DFT results

BaSr2WO6 (barium strontium tungsten oxide) (R3) / r²SCAN / atomic volume 15.4 Å³/atom
CeNb2O6 (cerium niobium oxide) (Pbcn) / r2SCAN+U / mass per unit volume 5.97 g/cm3 / energy relative to competing phases 47 meV atom⁻¹
AgNi(SeO4)2 (P-1) / r²SCAN / total magnetic moment per atom 0.08 μ_B/atom
MgCo2O3 (magnesium cobalt oxide) (P-3m1) / r2SCAN+U / formation enthalpy -1.83 eV/atom
intermetallic YRhPt2 (P4/mmm) / r²SCAN / G 83 GPa / Young's modulus (Y) 216 GPa
AgPbSeF (Cmme) / r2SCAN+rVV10 / total magnetic moment per atom 0.00 μ_B/atom
KAgAu2Se2 (C2/m) / HSE06 / calculated minimum direct band gap 2.59 eV / mass per unit volume 6.27 g/cm3 / energy relative to competing phases -16 meV atom⁻¹
CsVO2 (cesium vanadium oxide) (Pnma) / r2SCAN+U / spin polarisation of the current along its most favourable direction 0.0 % / maximal altermagnetic spin-splitting energy 0.00 eV / average altermagnetic (AM) splitting of opposite-spin bands 0.000 eV / stabilization energy of the best altermagnetic state over the best non-altermagnetic state -39.8 meV per magnetic atom
NaHf2AsS3 (P-1) / r²SCAN / mass per unit volume 5.51 g/cm3 / energy relative to competing phases 26 meV atom⁻¹ / atomization energy per atom 5.19 eV/atom
Sr2IrH5 (strontium iridium hydride) (I4mm) / r²SCAN / formation enthalpy -0.70 eV/atom
SrMnGa2Ge (strontium manganese gallium germanide) (P4/nmm) / r²SCAN / formation enthalpy -0.50 eV/atom
Na9Sr3Ni3MoF24 (P1) / r²SCAN / mass per unit volume 3.80 g/cm3 / energy relative to competing phases 29 meV atom⁻¹ / atomization energy per atom 4.45 eV/atom
LuBiSe3 (lutetium bismuth selenide) (P2_1/m) / an optimally tuned hybrid (PBE-based, with a spin-orbit correction) / calculated energy difference ΔEg between the smallest direct and fundamental band gaps using the optimally tuned (OT) hybrid 0.00 eV
1T-Gd2CBr2 / PBE+D3 / atomic volume 24.1 Å³/atom
BaBiO3 (barium bismuth oxide) (Pm-3m) / GGA-PBE / formation enthalpy -1.78 eV/atom
MgSiN2 (R-3m) / r²SCAN / mass per unit volume 3.98 g/cm3 / energy relative to competing phases 291 meV atom⁻¹ / atomization energy per atom 5.07 eV/atom; vs measured: MgSiN2 (Pna21): density 3140 kg/m³, or 3.14 g/cm³ (ceramic, 300 K)
Ta3CN (P63mc) / r2SCAN+rVV10 / total magnetic moment per atom 0.00 μ_B/atom
K2PtS2 (potassium platinum sulfide) (Immm) / HSE06 / formation enthalpy -1.08 eV/atom
Th3P4 (I-43d) / HSE06 / calculated minimum direct band gap 0.79 eV; vs measured: band gap 0.44 eV (experimental value quoted from Schoenes et al.)
La2AlMoO6 (lanthanum aluminum molybdenum oxide) (P2_1/c) / r²SCAN / mass per unit volume 6.80 g/cm3 / energy relative to competing phases 71 meV atom⁻¹ / atomization energy per atom 6.59 eV/atom
Y3Mg3BeSi2 (yttrium magnesium beryllium silicide) (P-62m) / r²SCAN / bulk modulus B 71 GPa
SCl2 (P2_1) / r2SCAN+D4 / mass per unit volume 1.99 g/cm3 / energy relative to competing phases 77 meV atom⁻¹
spinel MgAl2Se4 / r²SCAN / G 31 GPa / Young's modulus (Y) 82 GPa
Tl3SbS3 (R3m) / DD-RSH-CAM with spin-orbit coupling / calculated electronic band gap 1.66 eV; vs measured: band gap 1.78 eV (optical spectroscopy)
NaBO2 (R-3c) / HSE06 / calculated minimum direct band gap 4.84 eV / mass per unit volume 1.56 g/cm3 / energy relative to competing phases 58 meV atom⁻¹; vs measured: NaBO2 (hexagonal, R-3c): density 2.464 g/cm³
TiTaSi4 (titanium tantalum silicide) (P6_222) / r²SCAN / total magnetic moment per atom 0.00 μ_B/atom
ordered K0.4Li0.6I (Immm) / r2SCAN+rVV10 / total magnetic moment per atom 0.00 μ_B/atom
Tl2CO3 (C2/m) / r2SCAN+rVV10 / calculated electronic band gap 3.03 eV
intermetallic Zr3Tl (Pm-3n) / r²SCAN / total magnetic moment per atom 0.00 μ_B/atom
Rb2MgCl4 (rubidium magnesium chloride) (I4/mmm) / r2SCAN+rVV10 / calculated electronic band gap 5.66 eV
NaInSe2 (R-3m) / GGA-PBE / atomic volume 24.9 Å³/atom; vs measured: volume 23.79 Å³/atom (diffraction)
Ce4Ni2C4N (Pmmm) / r²SCAN (remark: the magnetic order is undecided) / site magnetic moment (max.) 0.55 μB / net magnetization 0.07 T / magnitude of the spin polarisation of the Fermi-level density of states 13 % / energetic preference for ferromagnetism over the lowest-lying alternative ordering -1 meV per magnetic atom